DFT results

S2 Zr1 in #137 by DFT (PBE) → V/N 20.9 Å^3/atom
full-Heusler FeCo2In, under uniaxial strain of -1% in the [111] direction by PET-OMat-S (machine-learned potential) → V/N 13.3 Å^3/atom [lab value: unstrained FeCo2In (Fm-3m): volume 11.67 Å³/atom (diffraction)]
Ga1 N1 P1 Sb1 in #6, under uniaxial strain of +1.5% in the [001] direction by MACE-MPA-0 (machine-learned potential) → V/N 19.0 Å^3/atom
Ca1 O3 Zn2 in #156 by DFT (r2SCAN) → V/N 13.7 Å^3/atom
MgZnO2 in P3m1, -2% biaxial strain in the (10-10) plane by PET-OMAD-S+D3(BJ) (machine-learned potential) → V/N 11.4 Å^3/atom
Pd4GeSi3 in Pm by DFT (PBE) → V/N 15.4 Å^3/atom
MnP-type ZrTe in Pnma by MACE-MPA-0 (machine-learned potential) → V/N 24.5 Å^3/atom [lab value: volume 24.20 Å³/atom (293 K, diffraction)]
Hg2SeTe in P3m1 by PET-MAD-S 1.6 (machine-learned potential) → V/N 32.7 Å^3/atom
La2 O7 Zr2 in #227, under uniaxial strain of +4.5% in the [001] direction by DFT (r2SCAN) → V/N 14.6 Å^3/atom [lab value: unstrained La2 O7 Zr2 (Fd-3m): volume 14.35 Å³/atom (diffraction)]
ordered WS0.5Se1.5 in #156 by PBE+D3(BJ) → V/N 19.2 Å^3/atom
O1 Zn1 by DFT (r2SCAN) → V/N 11.8 Å^3/atom [lab value: volume 11.90 Å³/atom (293 K, diffraction)]
ScGa2Al3N6 in Cm by MACE-MPA-0 (machine-learned potential) → V/N 11.5 Å^3/atom
ordered WS0.5Se0.5Te in #156, at 0.5 GPa by DFT (LDA) → V/N 20.6 Å^3/atom
CaCdGeP2 in P63mc, -2% uniaxial strain along [11-20] by DFT (PBE) → V/N 23.9 Å^3/atom
rock-salt SnSb in #225, under uniaxial strain of -1% in the [111] direction by DFT (LDA) → V/N 27.5 Å^3/atom [lab value: unstrained SnSb (Fm-3m): volume 28.79 Å³/atom (diffraction)]
N3 Nb1 Ta2 in #143, under uniaxial strain of -1.6% in the [11-20] direction by SevenNet-0 (machine-learned potential) → V/N 11.6 Å^3/atom
Ga2 La1 Ni1 in #65, +1.5% (001) biaxial strain by DFT (LDA) → V/N 18.9 Å^3/atom
Ba3 F1 Fe1 O4 in #140 by PBE+U → V/N 17.6 Å^3/atom
Hf2 Mo1 S8 Sn1 in #156 by DFT (LDA) → V/N 19.7 Å^3/atom
Sr2TiSnO6 in Fm-3m, at 3 GPa by vdW-DF-C09 → V/N 12.5 Å^3/atom
Bi2 S6 Ti1 in #43, -1.5% (001) biaxial strain by DFT (LDA) → V/N 27.5 Å^3/atom
Al1 C4 Si1 Ta6 in #187 by MACE-MPA-0 (machine-learned potential) → V/N 12.9 Å^3/atom
B1 Ni1 Si2 Ti5 in #38, -1% (001) biaxial strain by CHGNet 0.3.0 (machine-learned potential) → V/N 13.8 Å^3/atom
O9 Pb3 Ti2 Zr1 in #99, under uniaxial strain of +1% in the [110] direction by SevenNet-l3i5 (machine-learned potential) → V/N 14.4 Å^3/atom